{"compound": "MoGe", "space_group": "P213, no. 198", "method": "GGA-PBEsol", "average volume per atom [A^3/atom]": 15}
{"compound": "delta-WN", "system": "-1.5% biaxial strain in the (11-20) plane", "method": "revPBE", "average volume per atom [A^3/atom]": 10, "measured": "unstrained WN (P-6m2): volume 10.23 Å³/atom (diffraction)"}
{"compound": "Sr3SiSe", "space_group": "P3m1", "method": "MACE-MPA-0 (machine-learned potential)", "average volume per atom [A^3/atom]": 35}
{"compound": "B2 RuTi", "space_group": "Pm-3m, no. 221", "method": "PET-OMAD-S (machine-learned potential)", "average volume per atom [A^3/atom]": 14, "measured": "volume 14.47 Å³/atom (diffraction)"}
{"compound": "W2MoCrN4", "space_group": "Cm", "system": "+1.5% biaxial strain in the (100) plane", "method": "GGA-PBE", "remark": "doubtful", "average volume per atom [A^3/atom]": 10}
{"compound": "Ruddlesden-Popper Sr2ZrO4", "space_group": "I4/mmm, no. 139", "system": "+1.6% biaxial strain in the (001) plane", "method": "revTPSS", "average volume per atom [A^3/atom]": 16}
{"compound": "Ni6InAs", "space_group": "P4/mmm", "system": "+2.4% biaxial strain in the (100) plane", "method": "GGA-PBE", "average volume per atom [A^3/atom]": 13}
{"compound": "HfZrH4", "space_group": "Imma, no. 74", "method": "GGA-PBEsol", "remark": "doubtful: the cells may differ in a second way, such as a distortion that only some of them made, so their differences needn't come from the stated change", "average volume per atom [A^3/atom]": 9}
{"compound": "Yb2SO", "space_group": "P4/mmm", "system": "+1% biaxial strain in the (001) plane", "method": "r²SCAN", "average volume per atom [A^3/atom]": 18}
{"compound": "InGaAlSb3", "space_group": "Imm2, no. 44", "system": "-0.5% uniaxial strain along [001]", "method": "GGA-PBEsol", "average volume per atom [A^3/atom]": 31}
{"compound": "B2AsSb", "space_group": "R3m, no. 160", "method": "optB88-vdW", "average volume per atom [A^3/atom]": 16}
{"compound": "RuNi3Si2", "space_group": "P-3m1", "method": "SevenNet-0 (machine-learned potential)", "average volume per atom [A^3/atom]": 12}
{"compound": "RuNiGe", "space_group": "P63/mmc, no. 194", "method": "LDA", "average volume per atom [A^3/atom]": 13}
{"compound": "GeSi7C8", "space_group": "P3m1, no. 156", "method": "GGA-PBEsol", "average volume per atom [A^3/atom]": 11}
{"compound": "Pd2GeSi", "space_group": "P21, no. 4", "system": "+0.8% biaxial strain in the (001) plane", "method": "GGA-PBEsol", "average volume per atom [A^3/atom]": 15}
{"compound": "HfSSe", "space_group": "P3m1, no. 156", "system": "-1.5% uniaxial strain along [1-100]", "method": "LDA", "average volume per atom [A^3/atom]": 22}